crystal & symmetry & method & volume [Å³ per atom] & experimental value \\
\hline
CsRbPdCl6 & F-43m, #216 & r²SCAN & 28.8 & - \\
Zn4Se3S & Pm-3m, #221 & r2SCAN+rVV10 & 17.9 & - \\
Ba3SrMg2P3Cl3 & Cm, #8 & PBEsol & 30.5 & - \\
PtCoCuNi5 & I212121, #24 & EAM (force field) & 11.3 & - \\
Cu2SO4 & Fddd & PET-OMat-S+D3(BJ) (machine-learned potential) & 12.6 & - \\
HfNbZr2Ti2N6 & Amm2, #38 & RPBE & 11.3 & - \\
indium antimonide & - & PET-OMat-S (machine-learned potential) & 36.5 & volume = 33.85 Å³/atom (diffraction) \\
WMoS2Te2 & Pm & PBE+D3(BJ) & 21.2 & - \\
KLiTa2O6 & R3, #146 & SevenNet-0 (machine-learned potential) & 12.8 & - \\
InGaAl2O6 & R3, #146 & PBEsol & 9.8 & - \\
marcasite-type iron diselenide & Pnnm, #58 & LDA & 15.7 & volume = 16.51 Å³/atom (148 K, diffraction) \\
GeSc2SeTe3 & Imm2, #44 & MACE-MPA-0 (machine-learned potential) & 28.6 & - \\
PdAuIn8 & C222, #21 & PBE & 25.2 & - \\
TaZrTi2Si4 & Pm, #6 & PET-OMat-S (machine-learned potential) & 15.7 & - \\
β-gallium(III) oxide & - & MACE-MPA-0 (machine-learned potential) & 10.9 & volume = 10.44 Å³/atom (273 K, diffraction) \\
Y4Bi3Sb & Pm-3m, #221 & PBE & 31.2 & - \\
L12 La3In & Pm-3m & PBE & 32.7 & volume = 32.88 Å³/atom (diffraction) \\
tin dioxide & P6222, #180 & PBE & 23.3 & SnO2 (P42/mnm): volume = 11.92 Å³/atom (diffraction) \\
Cd2P3Cl & C2/c, #15 & PET-OMat-S (machine-learned potential) & 23.3 & Cd2P3Cl (Cc): volume = 22.13 Å³/atom (diffraction) \\
WMo3Te2S6 & Pm, #6 & rev-vdW-DF2 & 19.9 & - \\
MoPBr & R3m, #160 & PBE+D3(BJ) & 18.2 & - \\
Ga4SbAs2P & P-42m, #111 & GFN1-xTB (tight binding) & 24.8 & - \\
Al4SbAs3 & P-43m, #215 & LDA & 23.8 & - \\
Pt4Te7S & P3m1, #156 & rVV10 & 25.9 & - \\
vacancy-ordered double perovskite Rb2HfCl6 & Fm-3m & PBE & 31.4 & - \\
GeSiN2O & P21, #4 & PET-OMat-S (machine-learned potential) & 13.2 & - \\
LiSbTe2 & P-3m1, #164 & PET-OMAD-S (machine-learned potential) & 27.4 & - \\
Hf4ZrTiN6 & C2/m, #12 & WC & 11.3 & - \\
Li4SeS3 & P3m1, #156 & r²SCAN & 17.0 & - \\
Si2Se3S & C2, #5 & SevenNet-l3i5+D3(BJ) (machine-learned potential) & 24.1 & - \\
B1 lead telluride & - & PBEsol & 33.3 & volume = 33.73 Å³/atom (diffraction) \\
Ca3Ag3As2P & P-62c, #190 & PET-OMat-S (machine-learned potential) & 21.3 & - \\